1. CsIO3 [R3m], -1.6% (0001) biaxial strain: HSE06@PBE computed band gap 4.0 eV; vs measured: unstrained CsIO3 (R3m): band gap = 4.2 eV (powder)
2. Fe3PtNi4 [Pmmm]: DFT-r2SCAN net magnetic moment 1.5 μB/atom
3. Rb2AuNiF6 [Fm-3m], lattice parameters set to Rb2AgNiF6 values: DFT-r2SCAN mean distance to the nearest neighbour 2.182 Å, mean distance from the Au site to its 6 nearest neighbours 2.263 Å
4. Fe3CoPdMn [P3m1]: DFT-PBEsol density of states within about 0.2 eV of the Fermi level 1.249 states/eV per atom, spin polarisation near the Fermi level -8.99 %, largest spin moment on one atom 2.917 μB
5. BaPbZr2O6 [Pmm2]: TPSS (remark: doubtful) hole mass (harmonic mean over directions) 1.706 m_e
6. BaCaHf2O6 [Pmm2]: DFT-PBEsol mean electron effective mass 0.62 m_e
7. NpF3 [P6_3/mmc]: SevenNet-0 (machine-learned potential) shear modulus (Hill average) 18.18 GPa, Young's modulus (Hill average) 51.81 GPa, elastic constant C11 132.1 GPa, elastic constant C12 121.5 GPa, elastic constant C13 68.35 GPa, elastic constant C33 258.7 GPa
8. Ta5W4Ni [P4/mmm]: N12 formation energy -0.1 eV/atom
9. HfSiC2 [P3m1]: DFT (LDA) computed smallest direct gap 0.830 eV
10. Cd5HgSSe5 [P3m1]: PET-MAD-S 1.6 (machine-learned potential) shear modulus (Hill average) 16.22 GPa, Young's modulus (Hill average) 43.84 GPa, elastic constant C11 72.71 GPa, elastic constant C12 39.09 GPa, elastic constant C13 35.31 GPa, elastic constant C33 78.01 GPa
11. wolframite-type MgWO4 [P2/c], -0.5% uniaxial strain along [010]: DFT-PBEsol mean electron effective mass 2.30 m_e
12. Ca4ZnPb2 [R-3m], lattice parameters set to Ca4HgPb2 values: DFT-PBEsol elastic constant C44 22.01 GPa, Poisson's ratio (Hill average) 0.204, longitudinal speed of sound in a polycrystal 3.532 km/s, transverse speed of sound in a polycrystal 2.155 km/s, elastic Debye temperature 225.3 K